Simulation summary

According to MEAM (force field), Cu3Ni2 (space group C2/m) has an average volume per atom of 11.4 Å^3/atom. At the r2SCAN meta-GGA level, ZnHgCd4Se3Te3 (space group Cm) shows an average volume per atom of 31.0 Å^3/atom. According to rigid-ion Morse (force field), Ti2CaBaO6 (space group P4/mmm) has an average volume per atom of 12.1 Å^3/atom. According to SCC-DFTB+LJ (tight binding), bct C (space group I4/mmm) has an average volume per atom of 6.1 Å^3/atom. Experiment gives C (Fd-3m) a volume of 5.67 Å³/atom (303 K, diffraction). According to DFT (PBEsol), InGaSbBi (space group R3m) has an average volume per atom of 33.3 Å^3/atom. At the MACE-MPA-0 (machine-learned potential) level, TiZrHfN3 (space group Imm2) shows an average volume per atom of 11.3 Å^3/atom. At the DFT (PBEsol) level, HgV6Ge (space group Pm-3) shows an average volume per atom of 13.9 Å^3/atom. According to r2SCAN meta-GGA, AlB2-type YB2 (space group P6/mmm) has an average volume per atom of 12.1 Å^3/atom. As measured, it has a volume of 12.12 Å³/atom (diffraction). At the RPBE level, Al5GaAs6 (space group Pmm2) shows an average volume per atom of 24.2 Å^3/atom. According to DFT (PBE), AlInGa4As6 (space group C222) has an average volume per atom of 24.6 Å^3/atom. According to CHGNet 0.3.0+D3(BJ) (machine-learned potential), β-Si3N4 has an average volume per atom of 10.4 Å^3/atom. Experiment gives Si3N4 (P63/m) a volume of 10.40 Å³/atom (295 K, diffraction). According to DFT (PBEsol), MgHgCd3Se5 (space group Cm) has an average volume per atom of 27.9 Å^3/atom. At the r2SCAN meta-GGA level, Ga4In8PNSb10 (space group P3m1) shows an average volume per atom of 30.6 Å^3/atom. According to SevenNet-0 (machine-learned potential), MnHgSeTe (space group P3m1) (remark: not the ground state) has an average volume per atom of 31.5 Å^3/atom. At the DFT (PBEsol) level, FeCo8Se4S4 (space group I4/mmm) shows an average volume per atom of 14.2 Å^3/atom. According to DFT (PBE), Al2YLaO6 (space group P4/mmm) has an average volume per atom of 10.7 Å^3/atom. According to DFT (PBEsol), AuCo3 (space group Pm-3m) has an average volume per atom of 12.1 Å^3/atom. According to PET-MAD-S 1.6+D3(BJ) (machine-learned potential), Zr2Zn4SiGeN8 (space group P1) has an average volume per atom of 12.0 Å^3/atom. According to GFN1-xTB (tight binding), Ni2CoPtSi4 (space group Pm) (remark: doubtful: it relaxed to a cell whose proportions differ from the given one's by over 8%) has an average volume per atom of 14.0 Å^3/atom. According to MACE-MPA-0 (machine-learned potential), Hg3ZnTe4 (space group P-43m) has an average volume per atom of 35.2 Å^3/atom. According to PET-OMat-S (machine-learned potential), Ti2NiPtSi2 (space group P-4m2) has an average volume per atom of 15.8 Å^3/atom. At the DFT (PBEsol) level, AlGa3O6 (space group Cm) shows an average volume per atom of 10.2 Å^3/atom. According to MACE-MPA-0 (machine-learned potential), AgI (space group F-43m) has an average volume per atom of 36.5 Å^3/atom. As measured, it has a volume of 34.31 Å³/atom (diffraction). According to MACE-MPA-0 (machine-learned potential), FeCo (space group R-3m) has an average volume per atom of 11.6 Å^3/atom. As measured, FeCo (Pm-3m) has a volume of 11.66 Å³/atom (diffraction). At the DFT (PBE) level, Sc5N4P (space group I4/m) shows an average volume per atom of 12.9 Å^3/atom. According to SevenNet-0 (machine-learned potential), BiGa3O7 (space group R3m) has an average volume per atom of 13.0 Å^3/atom. According to SevenNet-l3i5 (machine-learned potential), Al2Ga2GeO8 (space group C2/m) has an average volume per atom of 10.6 Å^3/atom. At the r2SCAN+D3(BJ)-ATM level, IrO2 (space group Pa-3) shows an average volume per atom of 9.6 Å^3/atom. In the lab, IrO2 (P42/mnm) shows a volume of 10.68 Å³/atom (diffraction). According to MACE-MPA-0 (machine-learned potential), Ge3Si3N8 (space group P-6) has an average volume per atom of 11.6 Å^3/atom. According to DFT (PBEsol), Sn2CdMgO6 (space group R3) has an average volume per atom of 12.1 Å^3/atom. At the r2SCAN meta-GGA level, AlPbGeH (space group P3m1) (remark: doubtful: two programs disagree under PBEsol) shows an average volume per atom of 19.4 Å^3/atom. According to DFT (PBE), γ-TiCu (space group P4/nmm) has an average volume per atom of 14.4 Å^3/atom. Measurements on TiCu (P4/nmm) find a volume of 14.22 Å³/atom (diffraction).